DFT results

When theta-Al₂O₃ (+0.5% uniaxial deformation along [010]) is calculated with PBE, the lowest optical phonon at the zone centre (negative if imaginary) is 190.7 cm⁻¹.
We ran MACE-MPA-0 (machine-learned potential) on SrPbHf2O6 in P4/mmm and found that its bulk modulus is 168 GPa.
When galena (PbS) (under 1 GPa) is calculated with r2SCAN, the mean electron mass is 0.17 m_e. Measurements on PbS (halite, Fm-3m) at ambient pressure find an electron mass of 0.16 m_e.
We ran HSE06@PBE on 8H-ZnS in P6₃mc ((0001) plane strained biaxially by +1.6%) and found that its calculated band gap is 3.14 eV. Experimentally, unstrained ZnS (8H, P63mc) has a band gap of 3.83 eV.
We ran PBEsol on PtNiAgCu5 in Pmm2 (-0.75% uniaxial strain along [001]) and found that its lattice constant a is 3.615 Å, its lattice constant b is 3.735 Å, its lattice constant c is 7.322 Å, its density is 11.41 g/cm³, its mean distance to the nearest neighbour is 2.514 Å and its shortest distance from Ag to its first shell of neighbours is 2.581 Å.
When Rh2P in Pnma is calculated with PBEsol, the volume is 13.0 Å³/atom. When Rh2P (Fm-3m) is measured, the volume is 13.90 Å³/atom (diffraction).
When Ga4P2AsSb in Pmm2 is calculated with GFN1-xTB (tight binding), the shear modulus (Hill average) is 29.81 GPa, the Young's modulus (Hill average) is 77.21 GPa, the Poisson's ratio (Hill average) is 0.295, the Vickers hardness (empirical estimate) is 4.502 GPa, the longitudinal speed of sound in a polycrystal is 4.731 km/s and the transverse speed of sound in a polycrystal is 2.552 km/s.
When WNi in P4/mmm (-0.8% biaxial strain in the (001) plane) is calculated with r2SCAN, the strain normal to the (001) plane is 0.963 %.
When antifluorite Rb2Se in Fm-3m (at 1 GPa) is calculated with SCAN, the volume is 40.6 Å³/atom. Measurements on Rb2Se (Fm-3m) at ambient pressure find a volume of 42.97 Å³/atom (diffraction).
When ordered Si₀.₅Ge₀.₂₅Sn₀.₂₅ in R3m (+2.4% uniaxial deformation along [11̄00]) is calculated with rSCAN, the energy relative to the unstrained cell is 5.132 meV/atom and the uniaxial stress, positive in tension is 2.795 GPa.
When WMoS2Se2 in P-6m2 is calculated with MACE-MPA-0+D3(BJ) (machine-learned potential), the elastic constant C44 is 12.29 GPa.
When ordered In₀.₅Ga₀.₅Sb in P3m1 (+1% uniaxial deformation along [11̄00]) is calculated with PBE, the energy relative to the unstrained cell is 0.593 meV/atom and the uniaxial stress, positive in tension is 0.605 GPa.
We ran MACE-MPA-0 (machine-learned potential) on SrZrCO in P3m1 and found that its lowest optical phonon at the zone centre (negative if imaginary) is 91.19 cm⁻¹.
We ran PBE on PbHgSeTe in R3m (remark: doubtful) and found that its density of states within about 0.2 eV of the Fermi level is 0.218 states/eV per atom.
When Sr₂RuSnO₆ in C2/m (+0.5% uniaxial deformation along [100]) is calculated with PBEsol, the net moment is 0.20 μB/atom.
We ran PBEsol on NiAlCo in P3m1 and found that its density of states within about 0.4 eV of the Fermi level is 1.025 states/eV per atom and its largest spin moment on one atom is 0.978 μB.
When Li5NCl2 in R-3m (at 12 GPa) is calculated with PBEsol, the volume is 10.9 Å³/atom.
When BiCl₃ in C2/m is calculated with PBE+D3(BJ), the volume is 31.4 Å³/atom. In the lab, BiCl3 (Pna21) shows a volume of 27.58 Å³/atom (diffraction).
We ran PBEsol on Ag₂TaNbO₆ in R3 and found that its hole mass (harmonic mean over directions) is 1.780 m_e.
We ran r²SCAN+D3(BJ) on YSc₂InN₄ in I4/mmm (remark: doubtful) and found that its mean electronic relative permittivity is 8.752 and its long-wavelength refractive index (mean over directions) is 2.958.
We ran LAK on a 2D form of ordered SnS₀.₅Se₀.₅ (in the unit cell of Ge₂SSe) and found that its ionization energy is 4.35 eV.
When Hf₆Co₁₆Si₇ in Fm3̄m is calculated with PBE, the volume is 12.5 Å³/atom.
When a 2D form of AgGaSSe (in the unit cell of InGaSSe) is calculated with BLYP, the density of states within about 0.2 eV of the Fermi level is 0.731 states/eV per atom.
When LaSi₆ in Cmcm is calculated with PET-OMat-S (machine-learned potential), the volume is 18.7 Å³/atom.